With GW (G0W0@PBE), we obtain for tetragonal BaTiO3 (P4mm) (-1% biaxial strain parallel to (100)) a calculated band gap of 3.4 eV. Experiment gives unstrained BaTiO3 (tetragonal, P4mm) a band gap of 3.3 eV.
Calculations on Nb2O5 (P2/m) (-3% [010] uniaxial strain, lateral dimensions fixed) with GLLB-SC yield a calculated band gap of 4.1 eV. Experimentally, unstrained Nb2O5 (monoclinic, P2/m) has a band gap of 3.1 eV (powder, diffuse reflectance spectroscopy).
With DFT-PBE, we obtain for ZrMoN2 (P-6m2) (at 7.5 GPa) a calculated band gap of 0.0 eV.
With DFT-PBE, we obtain for Ag3CuNi2Sn2 (Amm2) a calculated band gap of 0.0 eV.
With DFT-PBE, we obtain for MoGeSi (Cmcm) (+3.38% shear deformation between [100] and [010]) a calculated band gap of 0.0 eV.
Calculations on SnSi2O6 (C222) (with the lattice vectors of TiSi2O6) with DFT-PBE yield a calculated band gap of 3.3 eV.
With DFT-r2SCAN, we obtain for Ni4AgCuSb2 (Pm) a calculated band gap of 0.0 eV.
Calculations on WMoS2Se2 (Pm) (-4.5% biaxial strain in the (001) plane, other dimensions held) with HSE06@PBE yield a calculated band gap of 1.2 eV. As measured, WMoS2Se2 (alloy, P63/mmc) has an optical gap of 1.74 eV (nanostructure, UV-Vis absorbance).
With DFT-HSE06, we obtain for ZrSi2O6 (C222) (at 12 GPa) a calculated band gap of 6.0 eV.
Calculations on EuYRu4Al6 (P6/mmm) (+1.5% shear deformation between [1-100] and [0001]) with DFT-PBEsol yield a calculated band gap of 0.0 eV.
Calculations on ScGaAl4N6 (Cm) (with the lattice vectors of ScInAl4N6) with PBE0 yield a calculated band gap of 5.2 eV.
Calculations on CdTeMoO6 (P-421m) (+2.4% biaxial strain parallel to (001)) with HSE06@PBE yield a calculated band gap of 4.6 eV. As measured, unstrained CdTeMoO6 (tetragonal, P-421m) has a band gap of 3.59 eV.